{"compound": "CsGdI₄", "space_group": "Pbcm, no. 57", "method": "HSE", "calculated E_gap [eV]": 3.3}
{"compound": "Hf₂O₁₀Pb₃", "space_group": "Pbcn, no. 60", "method": "r²SCAN", "calculated E_gap [eV]": 1.0}
{"compound": "CsSbSe₂", "space_group": "P2₁/c, no. 14", "method": "r²SCAN", "shear modulus of elasticity [GPa]": 8, "tensile modulus [GPa]": 20}
{"compound": "Cl₃GeTl", "space_group": "Pc, no. 7", "system": "carriers: holes", "method": "HSE", "hole mass m_h along the lowest-mass direction with the HSE06 hybrid functional [m0]": 0.53, "m_h* in the heaviest direction (HSE06) [m0]": 1.50, "assured HSE06 hole DOS effective mass [m0]": 0.91, "hole Fermi surface complexity factor (HSE06)": 1.1, "assured hole Fermi surface complexity factor (HSE06)": 1.1, "smallest HSE06-calculated vertical energy distance from the hole band to the next band near the VB edge [eV]": 0.46}
{"compound": "CaMgW2O8", "space_group": "C2/m", "method": "r2SCAN+U ΔSCF, scaled to measurement", "estimated lowest 4f→5d absorption energy of Ce³⁺ [eV]": 3.65}
{"compound": "AsRh₂Sn", "space_group": "P2₁/c, no. 14", "system": "(111)-oriented surface", "method": "r2SCAN+rVV10", "work function Φ [eV]": 4.7}
{"compound": "rhombohedral perovskite AlLaO₃", "method": "r2SCAN+rVV10", "calculated E_gap [eV]": 4.3, "experiment": "band gap 5.6 eV (single crystal, optical measurement)"}
{"compound": "La₃Ni₄", "space_group": "R3̄, no. 148", "method": "r²SCAN", "shear modulus of elasticity [GPa]": 17, "tensile modulus [GPa]": 47}
{"compound": "Cr₄La₁₁N₂₀Th", "space_group": "P4, no. 75", "method": "GGA-PBEsol", "volumetric mass density [g/cm³]": 7.26, "decomposition energy ΔE_d (compound minus competing phases) [meV per atom]": 2, "electronic DOS g(E_F) [per eV per atom]": 0.20}
{"compound": "N₃Zr₄", "space_group": "C2/m, no. 12", "method": "r²SCAN", "volumetric mass density [g/cm³]": 6.97, "decomposition energy ΔE_d (compound minus competing phases) [meV per atom]": 1, "cohesive energy [eV atom⁻¹]": 7.01, "electronic DOS g(E_F) [per eV per atom]": 0.36}
{"compound": "BiPd₅", "space_group": "C2/m, no. 12", "method": "r²SCAN", "mean atomic volume [A^3/atom]": 16}
{"compound": "AcSn₃", "space_group": "P6₃/mmc, no. 194", "system": "Hᵢ defect", "method": "r²SCAN", "H binding energy (one added atom) [eV]": -0.53, "relaxation volume of one H interstitial [Å^3]": 3.8, "change in total magnetic moment of the cell on adding one H atom [Bohr magnetons]": 0.00}
{"compound": "Bi₂O₁₂SbSc₃", "space_group": "P2/c, no. 13", "method": "HSE", "calculated E_gap [eV]": 2.9}
{"compound": "MoO₆TaTh", "space_group": "P2₁/c, no. 14", "method": "r2SCAN+U+rVV10", "calculated minimum direct band gap [eV]": 2.98, "bandgap calculated with spin–orbit coupling (SOC) [eV]": 2.91}
{"compound": "C₆InTe₄TlZr₁₂", "space_group": "P6̄, no. 174", "method": "r²SCAN", "ΔH_f [eV atom⁻¹]": -0.9}
{"compound": "B₁₈Hg₂Mg₁₀O₃₉", "space_group": "Cm, no. 8", "method": "r²SCAN", "mean atomic volume [A^3/atom]": 9}
{"compound": "MoO₄₀Pb₈Ti₁₅", "space_group": "Cm, no. 8", "method": "r2SCANh", "total magnetic moment per atom [μ_B/atom]": 0.0}
{"compound": "BeCu₂GeSe₄", "space_group": "I4̄2m, no. 121", "system": "(102)-oriented surface", "method": "r²SCAN", "work function Φ [eV]": 5.4}
{"compound": "Bi₂Pd₁₅Y₃", "space_group": "P6₃/mmc, no. 194", "system": "spin polarization neglected", "method": "r²SCAN", "mean atomic volume [A^3/atom]": 17}
{"compound": "GaNb₇O₁₂", "space_group": "P1, no. 1", "method": "r²SCAN", "total magnetic moment per atom [μ_B/atom]": 0.0}
{"compound": "Pb3Mn2V3O12F", "space_group": "P63/m", "method": "HSE", "calculated E_gap [eV]": 4.1}
{"compound": "Ba₂F₆Hf₂K₂MgO₅", "space_group": "P4/nmm, no. 129", "method": "r2SCAN+rVV10", "mean atomic volume [A^3/atom]": 14}
{"compound": "InKO₂", "space_group": "R3̄m, no. 166", "method": "r²SCAN", "mean atomic volume [A^3/atom]": 14}
{"compound": "BrF₁₅Pd₈", "space_group": "R3, no. 146", "system": "(101̄1)-oriented surface", "method": "r²SCAN", "specific surface energy [J m-2]": 0.6}